With r²SCAN0, we obtain for Lu$_5$O$_9$Y (P31m, #157) an average volume per atom of 13 Å³ per atom.
With r²SCAN, we obtain for Cs2VI3F (Immm) (+1% uniaxial strain along [010]) a largest atomic spin magnetic moment of 2.457 Bohr magnetons, an energy relative to the unstrained structure of 0.430 meV/atom and a uniaxial normal stress (compression negative) of 0.366 GPa.
Calculations on HfSbZn (P4/nmm, #129) with PET-OMat-S (machine-learned potential) yield a G$_H$ of 34.67 GPa, an aggregate Young's modulus Y (VRH) of 90.61 GPa, an elastic modulus C$_{11}$ of 97.16 GPa, an elastic modulus C$_{12}$ of 62.53 GPa, an elastic modulus C$_{13}$ of 56.81 GPa and an elastic modulus C$_{33}$ of 175.4 GPa.
Calculations on La$_2$NaO$_2$S$_4$Ta (P1, #1) with r²SCAN+D3(BJ)-ATM yield an average high-frequency dielectric constant of 5.813 and a directionally averaged long-wavelength refractive index of 2.411.
With r²SCAN0, we obtain for AsGa$_3$P$_2$ (P3m1, #156) (+3% biaxial strain in the (0001) plane) a computed min. direct gap of 2.483 eV.
Calculations on Br$_4$CaSn (C2/m, #12) with rVV10 yield a hole effective mass (harmonic mean over directions) of 0.657 m0, a G$_H$ of 8.70 GPa, an aggregate Young's modulus Y (VRH) of 22.56 GPa and a Voigt-Reuss-Hill Poisson ratio ν$_{VRH}$ of 0.297.
With PBEsol, we obtain for As$_2$Mo$_3$P (P$\bar{6}$2c, #190) a bulk modulus of 213 GPa.
Calculations on Ga2Al3N5 (I4/mmm) (+2.4% shear strain between [110] and [001]) with HSE06 yield a computed min. direct gap of 4.171 eV. Experiment gives Al0.6Ga0.4N (alloy, wurtzite, P63mc) a band gap of 4.72 eV (film, 295 K, optical transmission).